* Ta5MoN6 (P-6m2): DFT-PBEsol cell volume per atom 10.5 A^3/atom
* MoSSe (P-6m2), -0.5% [11-20] uniaxial strain: DFT (LDA) cell volume per atom 18.2 A^3/atom
* Hf$_2$Zr$_3$Ti$_3$N$_8$ (P2/m), -1.5% biaxial strain parallel to (001): SevenNet-l3i5 (machine-learned potential) cell volume per atom 11.0 A^3/atom
* ZrNb2N3 (P-3m1): PW91 cell volume per atom 11.2 A^3/atom
* HfZrCN (R3m), +1% biaxial strain parallel to (0001): DFT-PBE cell volume per atom 12.5 A^3/atom
* Hf3V2Al3 (P63/mcm): DFT-PBEsol cell volume per atom 17.0 A^3/atom
* RuCoSnAl (P4mm): CHGNet 0.3.0 (machine-learned potential) cell volume per atom 14.4 A^3/atom
* HfTa2Nb2N5 (I4mm), +1.5% biaxial strain in the (001) plane: DFT-PBE cell volume per atom 11.3 A^3/atom
* HZO (Pc), +1% biaxial strain parallel to (100): DFT-PBE cell volume per atom 11.6 A^3/atom
* ZnNi$_3$O$_4$ (R-3m): rigid-ion Morse (force field) cell volume per atom 9.2 A^3/atom
* monoclinic NaCo5O3F5 (Cm, #8), -1.5% uniaxial strain along [010]: DFT-PBE (remark: not the ground state) cell volume per atom 11.7 A^3/atom
* SiC (R3m): MEAM (force field) cell volume per atom 9.9 A^3/atom; vs measured: SiC (P3m1): volume 10.35 Å³/atom (diffraction)
* In$_4$GaAlN$_6$ (P3m1), +2% [11-20] uniaxial strain: GFN1-xTB (tight binding) cell volume per atom 15.8 A^3/atom
* CoRuSi$_2$ (P4mm): PET-OMat-S (machine-learned potential) cell volume per atom 12.4 A^3/atom
* Sr$_2$TiSnO$_6$ (I4/m): MACE-MPA-0 (machine-learned potential) cell volume per atom 12.9 A^3/atom
* HfZr$_4$Ti$_3$Si$_8$ (Pm), -1.5% biaxial strain parallel to (001): PET-MAD-S 1.6 (machine-learned potential) cell volume per atom 16.2 A^3/atom